Benchmark for C34H54S2 (P-1)

Volume. Experiment gives 8.61 Å³/atom (200 K, diffraction). Calculations give 8.189 Å³/atom with HSE06+D3 and 8.011 Å³/atom with rVV10.